Calculated properties

When a neutral W interstitial in W4SSe7 [P3m1, #156] (36-atom cell) is calculated with rev-vdW-DF2, the theoretical gap between the highest occupied and lowest unoccupied levels is 0.000 eV.
We ran PBE on a (11-20) slab of MgZnO2 [P3m1, #156] (4.9 Å film) and found that its γ_surf is 1.13 J/m2.
We ran HSE06@PBE on a (10-10) film of MgTe (about 12 Å thick) and found that its theoretical minimum direct band gap is 3.187 eV.
When the (001) surface of PtS2 [Pnnm] (9.2 Å film) is calculated with PBE, the electron work function is 4.95 eV.
We ran PBE+D4 on a Zn-on-Ga substitution (site 1 of 4) in InGa2P3 [Cm, #8] (8.33% Zn) (remark: doubtful: the cell isn't fully relaxed) and found that its theoretical widest gap in the density of states around E_F is 1.101 eV and its theoretical gap between the highest occupied and lowest unoccupied levels is 0.000 eV.
We ran r²SCAN on a Sb-on-Ge substitution (site 3 of 6) in Ge6Si [C2/m, #12] (1 in 36) and found that its cell parameter a is 6.968 angstrom, its b is 4.013 angstrom, its cell parameter along the c axis is 22.94 angstrom, its mean distance between the dopant and its 4 nearest neighbours is 2.635 angstrom and its volume change per atom is 1.857 %.
When ζ′-Au5Sn is calculated with PBE+D3(BJ), the average DOS within approximately ±0.4 eV of the Fermi level is 0.271 states/eV per atom.
We ran PBEsol on MgCd2Zn3O6 [Cm] and found that its average distance from Mg to its 4 nearest neighbors is 1.958 angstrom and its average distance from Cd to its 4 nearest neighbors is 2.161 angstrom.
When a nanosheet of CoCrS2Br2 [Pmm2, #25] (1 layer) is calculated with rVV10, the maximum local spin moment is 2.571 Bohr magnetons.
When a sheet of MgAl2S4 [R-3m] (1 layer) is calculated with PBE+D3(BJ), the mean nearest-neighbor separation is 2.260 angstrom, the thickness between the outermost atoms is 9.017 angstrom and the cell parameter a is 3.667 angstrom.
When a vanadium-on-Ti substitution (3-fold site) in alpha-Ti3AlC2 (1 in 24) is calculated with r²SCAN, the substitution energy is 0.43 eV.
We ran HSE06@PBE on orthorhombic NaO4Cl and found that its theoretical band gap is 7.80 eV.
We ran r²SCAN on chalcopyrite BeSiAs2 [I-42d, #122] and found that its theoretical widest gap in the density of states around E_F is 1.321 eV and its theoretical gap between the highest occupied and lowest unoccupied levels is 1.321 eV.
When a (0 1 0) slab of SnGeTe2 [Cm, #8] (6.4 Å film) is calculated with HSE06, the theoretical minimum direct band gap is 0.841 eV.
When zinc-blende GaAs is calculated with GFN1-xTB (tight binding), the volume per atom is 24.1 Å³ per atom. In the lab, GaAs (F-43m) shows a volume of 22.59 Å³/atom (diffraction).
We ran LDA on SnGeS3 [P21/c, #14] and found that its theoretical minimum direct band gap is 1.469 eV. Measurements on it find a band gap of 2.23 eV.
We ran PBEsol on MgCo3O4 [P2/m, #10] and found that its average DOS within approximately ±0.4 eV of the Fermi level is 0.722 states/eV per atom and its maximum local spin moment is 2.353 Bohr magnetons.
When a P-on-As substitution (site 3 of 3) in Ga2AsSb [P3m1, #156] (1 in 9) is calculated with PBEsol, the cell parameter a is 4.145 angstrom, the cell parameter along the c axis is 20.51 angstrom, the mean distance between the dopant and its 4 nearest neighbours is 2.421 angstrom and the volume change per atom is -0.643 %.
When GeC3Si6 [Cm, #8] is calculated with PBEsol, the formation enthalpy is 0.28 eV per atom.
We ran HSE06 on a (0001) slab of Sc2O3 [R-3c, #167] (7.2 Å film) and found that its E_vac − E_VBM is 9.45 eV.
We ran PBEsol on a (0001) slab of alpha-quartz SiO2 (9.1 Å film) and found that its mean nearest-neighbor separation is 1.595 angstrom, its distance between the top and bottom atomic planes of the slab is 8.161 angstrom and its separation of the closest pair of atoms is 1.525 angstrom.
We ran PBE on a neutral vacant Pt site in CdPtF6 [R-3, #148] (32-atom cell) and found that its mean outward NN displacement Δr around the defect is 0.445 angstrom and its maximum change in position of a host atom is 0.451 angstrom.
When Li3Al2 [R-3m, #166] is calculated with PBE+D3(BJ) (remark: doubtful: it includes the strain energy of another functional's geometry), the formation enthalpy is -0.20 eV per atom.
When ScIn2Ga3N6 [Cm, #8] is calculated with PBE, the volume per atom is 13.6 Å³ per atom.